First-principles data

α-KNO3 (Pnma) by r2SCAN+rVV10 → formation energy per atom -1.1 eV per atom; vs observed: formation enthalpy = -494.5 kJ/mol (298.15 K, National Bureau of Standards evaluation of thermochemical measurements)
LaMoSr (I4/mmm, tetragonal) by r2SCAN → formation energy per atom 0.1 eV per atom